Compound & Space group & Method & Bulk modulus B [GPa] & measured \\
\hline
scheelite-type YAsO$_4$ & - & PBEsol & 156 & bulk modulus 149 GPa (powder, 295 K, synchrotron XRD in a diamond-anvil cell) \\
trigonal TiN$_2$O$_6$F$_2$ & P$\bar{3}$, trigonal & rVV10 & 33 & - \\
CsTlBr2 & R-3m & PBEsol & 16 & - \\
hexagonal AlCu$_2$Ca & P6$_3$/mmc, hexagonal & PBEsol & 59 & - \\
cubic AlAuHf & F$\bar{4}$3m, cubic & PET-OMat-S (machine-learned potential) & 128 & - \\
hexagonal IrY & P6$_3$/mmc, hexagonal & MACE-MPA-0 (machine-learned potential) & 110 & - \\
rhombohedral Ir$_4$As$_4$Se$_3$S & R3, rhombohedral & PET-OMAD-S (machine-learned potential) & 161 & - \\
tetragonal Al$_6$AgLa & P4/mmm, tetragonal & PET-OMat-S (machine-learned potential) & 69 & - \\
Sr2AuP & R3m & PET-OMAD-S (machine-learned potential) & 36 & - \\
hexagonal PtTiGe & P$\bar{6}$m2, hexagonal & PBEsol & 186 & - \\
Cs2K2BeAs2 & R-3m & PET-MAD-S 1.6 (machine-learned potential) & 16 & - \\
C40 CrSi2 & P6222 & PBEsol & 211 & bulk modulus 172 GPa (single crystal) \\